{"compound": "zinc-blende CdTe", "space_group": "F-43m", "system": "-2.4% biaxial strain in the (001) plane", "method": "PBE+D3(BJ)", "calculated smallest direct gap [eV]": 0.630, "experimental value": "unstrained CdTe (F-43m): band gap = 1.45 eV (bulk)"}
{"compound": "KO₄Cl", "space_group": "F4̄3m, No. 216", "system": "pressure: 3 GPa", "method": "GLLB-SC", "calculated smallest direct gap [eV]": 9.482, "experimental value": "KO4Cl (Pnma) at ambient pressure: band gap = 6.0 eV (approximate value)"}
{"compound": "MgCdZn2Te4", "space_group": "P-4m2", "method": "PBE", "calculated smallest direct gap [eV]": 1.086}
{"compound": "ScSbTe3", "space_group": "R3m", "method": "LDA", "calculated smallest direct gap [eV]": 0.600}
{"compound": "Sn₂Ta₂O₇", "space_group": "Fd3̄m, No. 227", "method": "PBE0@PBE", "calculated smallest direct gap [eV]": 3.479}
{"compound": "Cs₄HfSnI₁₂", "space_group": "R3̄m, No. 166", "method": "MS2", "calculated smallest direct gap [eV]": 0.975}
{"compound": "SiGe", "space_group": "Pmma, No. 51", "method": "GW (G0W0 from LDA)", "calculated smallest direct gap [eV]": 1.008}
{"compound": "rutile MgF₂", "system": "(001) in-plane biaxial strain of -3.6%, no out-of-plane cell relaxation", "method": "PBE", "calculated smallest direct gap [eV]": 7.463, "experimental value": "unstrained MgF2 (P42/mnm): band gap = 12.4 eV (reflectance)"}
{"compound": "In4Te2SeS", "space_group": "P3m1", "method": "PBE+rVV10L", "remark": "doubtful: the gap is so narrow that the bands may be crossed or inverted", "calculated smallest direct gap [eV]": 0.141}
{"compound": "In₂AsP", "space_group": "P4̄m2, No. 115", "system": "(001) in-plane biaxial strain of -1.2%", "method": "GW (G0W0 from PBE)", "calculated smallest direct gap [eV]": 0.622}
{"compound": "SnGeSiS₆", "space_group": "P2, No. 3", "method": "PBE", "calculated smallest direct gap [eV]": 0.761}
{"compound": "AgTaO₃", "space_group": "Pm3̄m, No. 221", "method": "HSE06@PBE", "calculated smallest direct gap [eV]": 4.153}